Simulation summary

Cs2HgBiF6 (Fm-3m), at 1 GPa
functional: DFT (PBE)
electronic DOS g(EF): 0.344 states/eV per atom

Fe4Se3Te (Pmm2, #25)
functional: DFT (PBEsol)
electronic DOS g(EF): 0.999 states/eV per atom
highest spin magnetic moment among all atomic sites: 1.867 Bohr magnetons

VSeTe (P-3m1, #164), on the lattice of MoSeTe
functional: TPSS
electronic DOS g(EF): 0.167 states/eV per atom
spin polarisation near the Fermi level: -54.44 %
highest spin magnetic moment among all atomic sites: 0.879 Bohr magnetons

WC-type niobium nitride
functional: r2SCAN meta-GGA
electronic DOS g(EF): 0.086 states/eV per atom

Ga2PSb (P3m1, #156)
functional: DFT (PBE)
electronic DOS g(EF): 0.057 states/eV per atom

CuZnAlAs2 (Pmmm)
functional: PBE+D3(BJ)
electronic DOS g(EF): 0.472 states/eV per atom

CoPd3Si4 (Pm, #6), -1.2% biaxial strain in the (001) plane
functional: DFT (PBE)
electronic DOS g(EF): 0.277 states/eV per atom

fcc tungsten
functional: DFT (PBEsol)
electronic DOS g(EF): 1.331 states/eV per atom

LiVSe2 (R-3m, #166)
functional: DFT (PBEsol)
electronic DOS g(EF): 1.468 states/eV per atom
mean magnitude of the group velocity on the Fermi surface: 0.886 10⁵ m/s
spin polarisation near the Fermi level: 100 %
highest spin magnetic moment among all atomic sites: 1.800 Bohr magnetons

SrZrSi2 (Amm2, #38)
functional: DFT (PBEsol)
electronic DOS g(EF): 0.517 states/eV per atom
mean magnitude of the group velocity on the Fermi surface: 3.987 10⁵ m/s

Ga3SbN4 (P3m1, #156)
functional: DFT-LDA
electronic DOS g(EF): 0.343 states/eV per atom

CoFe (Cmm2, #35), +1.5% biaxial strain in the (010) plane
functional: DFT (PBEsol)
electronic DOS g(EF): 1.064 states/eV per atom
spin polarisation near the Fermi level: -64.63 %
highest spin magnetic moment among all atomic sites: 2.534 Bohr magnetons
average in-plane stress (tensile positive): 5.699 GPa
expt.: unstrained CoFe (Pm-3m): ordered moment 2.8 μB (for Fe, ordered alloy, approximate, neutron diffraction and magnetization)

V2CO (R-3m, #166)
functional: DFT (PBEsol)
electronic DOS g(EF): 0.519 states/eV per atom
mean magnitude of the group velocity on the Fermi surface: 4.207 10⁵ m/s

SnReS2Se2 (P3m1)
functional: PBE+D3(BJ)
electronic DOS g(EF): 0.486 states/eV per atom

Mg2BiTaN4 (I-4m2, #119)
functional: DFT (PBEsol)
electronic DOS g(EF): 0.095 states/eV per atom

Mn2GaAlGe2 (P4mm, #99), -2.4% biaxial strain in the (110) plane
functional: DFT (PBE)
electronic DOS g(EF): 0.741 states/eV per atom
spin polarisation near the Fermi level: -73.27 %
highest spin magnetic moment among all atomic sites: 1.741 Bohr magnetons

Pb6PAs3 (R-3m, #166), +0.5% biaxial strain in the (0001) plane
functional: DFT (PBEsol)
remark: doubtful: the k-mesh, or the interpolation on it, may be too coarse
electronic DOS g(EF): 0.152 states/eV per atom

vanadium monoboride (Fm-3m, #225)
functional: DFT-LDA
electronic DOS g(EF): 0.264 states/eV per atom
mean magnitude of the group velocity on the Fermi surface: 4.369 10⁵ m/s

Rh (Fm-3m)
functional: AM05
electronic DOS g(EF): 1.235 states/eV per atom
mean magnitude of the group velocity on the Fermi surface: 6.377 10⁵ m/s
G_VRH: 178.9 GPa
polycrystalline Young's modulus (Hill): 447.6 GPa
elastic stiffness constant C11: 476.0 GPa
elastic stiffness constant C12: 210.7 GPa
expt.: shear modulus 147 GPa (fcc), Young's modulus 378 GPa (fcc, 293 K, dynamic), C11 412.6 GPa (single crystal, 300 K), C12 194 GPa (fcc, 300 K)

Cu2CdSnO4 (P-3m1, #164), at 10 GPa
functional: DFT (PBEsol)
electronic DOS g(EF): 0.374 states/eV per atom
spin polarisation near the Fermi level: -35.99 %
highest spin magnetic moment among all atomic sites: 0.151 Bohr magnetons

HfZr3N4 (P4/mmm, #123), -2.4% biaxial strain in the (001) plane
functional: DFT (PBE)
electronic DOS g(EF): 0.306 states/eV per atom
average in-plane stress (tensile positive): -16.41 GPa

Ag2Ga2SSe3 (P3m1), on the lattice of In2Ga2SSe3
functional: PBE+D3(BJ)
remark: doubtful
electronic DOS g(EF): 0.750 states/eV per atom

Si2CGe (R3m, #160)
functional: DFT-LDA
electronic DOS g(EF): 0.193 states/eV per atom
mean magnitude of the group velocity on the Fermi surface: 7.901 10⁵ m/s

RuIr3Sn4 (R3, #146)
functional: DFT (PBEsol)
electronic DOS g(EF): 0.747 states/eV per atom